First-principles data

compound; symmetry; case; experiment; functional; remark; computed band-gap energy [eV]
Mg3HfTiMnN6; C2; -; -; DFT-HSE06; -; 1.52
PtAgGa2; #26; -; -; r2SCAN+SOC; -; 0.00
V8Mo3WNi4; #139; -; -; HSE12; doubtful: the cell isn't fully relaxed; 0.00
TaCo6Al5(010) surface; #65; 12.2-Å-thick slab; -; DFT-PBEsol; -; 0.00
RuNi2Cu; #187; -; -; DFT-HSE06; -; 0.00
LaNi4Zn2; #139; -; -; vdW-DF2; -; 0.00
CdHg5Te6; #157; -; -; HSEsol; -; 0.25
Li3Ag2Cu; Amm2; -; -; DFT-HSE06; -; 0.00
Sc6PtCu5; Cmmm; (010) surface, 20.5 Å film; -; BLYP; -; 0.00
Sc5Zn4Al(110) surface; #123; 9.3-Å-thick slab; -; DFT-HSE06; -; 0.00
Sr2SnP2; #36; -; -; SOGGA11-X; -; 2.49
delafossite ScCuO2(11-20) surface; #166; 9.6-Å-thick slab; bulk ScCuO2 (3-layer polytype, R-3m): optical gap = 3.88 eV (powder, UV-vis absorption spectra); DFT-HSE06; -; 3.60
La2Ag3Cu; Pmm2; -; -; LAK; -; 0.00
Sr2Cu2HfSe5(010) surface; #12; 4.0-Å-thick slab; -; rev-vdW-DF2; -; 1.81
Li2CdSb; -; (110) film, film thickness ~7 Å; -; DFT-PBEsol; -; 0.00
Ga5PAs4; Imm2; (100) surface, 6.0 Å film; bulk GaP0.2As0.8 (alloy, F-43m): band gap = 1.65 eV (300 K, direct, electroreflectance); DFT-r2SCAN; -; 0.55